Calculated properties

## CdSnSSe (space group Pmm2, orthorhombic)
PET-OMat-S (machine-learned potential) results
frequency of the lowest Γ-point optical mode (negative values denote imaginary frequencies): 32.70 cm-1

## WCeBa₂S₆ (space group P4/mmm, tetragonal)
PET-OMat-S (machine-learned potential) results
frequency of the lowest Γ-point optical mode (negative values denote imaginary frequencies): -110.8 cm-1

## Cd₂AsCl (space group P3m1, trigonal), +1% [0001] uniaxial strain
PW91 results
frequency of the lowest Γ-point optical mode (negative values denote imaginary frequencies): 32.76 cm-1

## CoPS3 (space group C2/m)
rVV10 results
remark: doubtful: differences from other cells or methods may come from unequal k-meshes, smearings or other settings
frequency of the lowest Γ-point optical mode (negative values denote imaginary frequencies): 96.29 cm-1

## Sc₃HfN₄ (space group Pm3̄m, cubic), -1.5% [001] uniaxial strain
PBE results
frequency of the lowest Γ-point optical mode (negative values denote imaginary frequencies): 191.2 cm-1

## vanadium(III) oxychloride (space group Pmmn, orthorhombic), +2.25% biaxial (001) strain at constant perpendicular cell length
rVV10 results
frequency of the lowest Γ-point optical mode (negative values denote imaginary frequencies): -177.2 cm-1

## niobium pentoxide (space group Pmmn, orthorhombic), uniaxial [001] strain of +2%, laterally clamped
PBEsol results
frequency of the lowest Γ-point optical mode (negative values denote imaginary frequencies): 40.65 cm-1

## PtPdSe₂S₂, nanosheet, uniaxial strain of +1.5% parallel to the shortest primitive vector
PBEsol results
frequency of the lowest Γ-point optical mode (negative values denote imaginary frequencies): 92.96 cm-1

## Ba₃P (space group P6₃/mcm, hexagonal), under an applied pressure of 2 GPa
PBEsol results
frequency of the lowest Γ-point optical mode (negative values denote imaginary frequencies): 18.03 cm-1

## cubic strontium titanate
PBEsol results
frequency of the lowest Γ-point optical mode (negative values denote imaginary frequencies): -73.29 cm-1
ε∞ (isotropic average): 6.303
polarization-averaged long-wavelength refractive index: 2.510
double refraction (ne − no): 0.000
observed: electronic permittivity 5.2 (perovskite), refractive index 2.4028 (at 600 nm); SrTiO3 (phase not stated): size of the birefringence 0.001 (single crystal, 99% 18O-substituted, ferroelectric, approximate low-temperature maximum, zero field, rotating analyzer)

## magnesium silicon arsenide (space group P3m1, trigonal)
AM05 results
frequency of the lowest Γ-point optical mode (negative values denote imaginary frequencies): 50.85 cm-1

## TlEuSSe (space group R3m, rhombohedral)
MACE-MPA-0 (machine-learned potential) results
frequency of the lowest Γ-point optical mode (negative values denote imaginary frequencies): 42.95 cm-1

## θ-tantalum nitride, (0001) biaxial strain, ε = +3%
SevenNet-0 (machine-learned potential) results
frequency of the lowest Γ-point optical mode (negative values denote imaginary frequencies): 415.8 cm-1

## merenskyite (palladium ditelluride), uniaxial [11̄00] strain of +2%, laterally clamped
MACE-MPA-0 (machine-learned potential) results
frequency of the lowest Γ-point optical mode (negative values denote imaginary frequencies): 60.61 cm-1

## ordered In₀.₅Ga₀.₅S (space group P6₃mc, hexagonal)
PET-MAD-S 1.6+D3(BJ) (machine-learned potential) results
frequency of the lowest Γ-point optical mode (negative values denote imaginary frequencies): 23.11 cm-1

## ZnSiN2 (space group R3m)
PBE+D3(BJ) results
frequency of the lowest Γ-point optical mode (negative values denote imaginary frequencies): 180.6 cm-1

## GaB₅N₆ (space group P6̄2m, hexagonal)
PET-OMAD-S+D3(BJ) (machine-learned potential) results
frequency of the lowest Γ-point optical mode (negative values denote imaginary frequencies): -101.7 cm-1

## ScIn3O6 (space group P-3m1)
MACE-MPA-0 (machine-learned potential) results
frequency of the lowest Γ-point optical mode (negative values denote imaginary frequencies): -75.06 cm-1

## NbMnSi₂ (space group P2₁, monoclinic)
MACE-MPA-0 (machine-learned potential) results
frequency of the lowest Γ-point optical mode (negative values denote imaginary frequencies): 129.2 cm-1

## HfSiS (space group P4/nmm, tetragonal)
MACE-MPA-0 (machine-learned potential) results
frequency of the lowest Γ-point optical mode (negative values denote imaginary frequencies): 95.58 cm-1

## Cd4CCl4 (space group I4/mmm)
SevenNet-l3i5 (machine-learned potential) results
frequency of the lowest Γ-point optical mode (negative values denote imaginary frequencies): 42.24 cm-1

## GaScO₃ (space group Cm, monoclinic)
MACE-MPA-0+D3(BJ) (machine-learned potential) results
frequency of the lowest Γ-point optical mode (negative values denote imaginary frequencies): 58.75 cm-1

## TaHfAl₄C₅ (space group R3m, rhombohedral)
MACE-MPA-0 (machine-learned potential) results
frequency of the lowest Γ-point optical mode (negative values denote imaginary frequencies): 88.13 cm-1

## Mo₃CB₂ (space group Amm2, orthorhombic)
PET-OMAD-S (machine-learned potential) results
frequency of the lowest Γ-point optical mode (negative values denote imaginary frequencies): 158.9 cm-1

## pyrite-type PtSb2 (space group Pa-3)
r²SCAN results
frequency of the lowest Γ-point optical mode (negative values denote imaginary frequencies): 79.43 cm-1

## rutile germanium dioxide, under an applied pressure of 16 GPa
LDA results
frequency of the lowest Γ-point optical mode (negative values denote imaginary frequencies): 113.2 cm-1
ε∞ (isotropic average): 4.043
polarization-averaged long-wavelength refractive index: 2.011
double refraction (ne − no): 0.079
observed: GeO2 (P42/mnm) at ambient pressure: electronic permittivity 4.4 (along c); GeO2 (crystalline, 6-coordinated Ge, P42/mnm) at ambient pressure: refractive index 2.016 (at 589 nm, mean over crystal directions if anisotropic); GeO2 (hexagonal, P3121) at ambient pressure: size of the birefringence 0.04

## calcium diazenide (space group I4/mmm, tetragonal)
PET-OMAD-S (machine-learned potential) results
frequency of the lowest Γ-point optical mode (negative values denote imaginary frequencies): 283.6 cm-1

## K₂BaS₂ (space group P3̄m1, trigonal)
PBEsol results
frequency of the lowest Γ-point optical mode (negative values denote imaginary frequencies): 81.81 cm-1
ε∞ (isotropic average): 3.897
polarization-averaged long-wavelength refractive index: 1.974
double refraction (ne − no): -0.068

## SnZrPb₂O₆ (space group P4mm, tetragonal)
SevenNet-0 (machine-learned potential) results
frequency of the lowest Γ-point optical mode (negative values denote imaginary frequencies): -58.29 cm-1

## PtReSb (space group F4̄3m, cubic), with the lattice vectors of MnPtSb
SevenNet-0 (machine-learned potential) results
frequency of the lowest Γ-point optical mode (negative values denote imaginary frequencies): 36.33 cm-1

## ordered AlP₀.₆As₀.₄ (space group R3m, rhombohedral)
GFN1-xTB (tight binding) results
frequency of the lowest Γ-point optical mode (negative values denote imaginary frequencies): 45.97 cm-1

## zirconium disulfide, nanosheet, in-plane strain: +0.75%, biaxial
PBEsol results
frequency of the lowest Γ-point optical mode (negative values denote imaginary frequencies): 156.6 cm-1